According to PET-MAD-S 1.6 (machine-learned potential), Mo2Zr2C3N (R-3m) has a bulk modulus B of 263 GPa.
At the PET-OMat-S (machine-learned potential) level, cubic KCdF3 (potassium cadmium fluoride) (Pm-3m) (on the lattice of KZnF3) shows a bulk modulus B of 154 GPa.
According to PET-OMat-S (machine-learned potential), rhombohedral ordered Cd0.8Hg0.2Se (R3m) has a bulk modulus B of 44 GPa.
According to MACE-MPA-0 (machine-learned potential), TiC (Fm-3m) (on the lattice of TiN) has a bulk modulus B of 361 GPa. Measurements on unstrained TiC (cubic, Fm-3m) find a bulk modulus of 242 GPa (polycrystal, 293 K).
At the PBEsol level, cubic Mn (Im-3m) (remark: not the ground state) shows a bulk modulus B of 263 GPa. In experiments on Mn (I-43m), the bulk modulus is 131 GPa (powder, X-ray diffraction in a diamond anvil cell to 42 GPa).
According to PET-MAD-S 1.6 (machine-learned potential), orthorhombic TaZrTi2Si8 (tantalum zirconium titanium silicide) (Amm2) has a bulk modulus B of 136 GPa.
At the MACE-MPA-0 (machine-learned potential) level, monoclinic ordered PtCoSi0.5Ge1.5 (Pm) shows a bulk modulus B of 156 GPa.
At the PET-OMat-S (machine-learned potential) level, rhombohedral Na-Pt-Pd compound Na4PtPd (R-3m) shows a bulk modulus B of 21 GPa.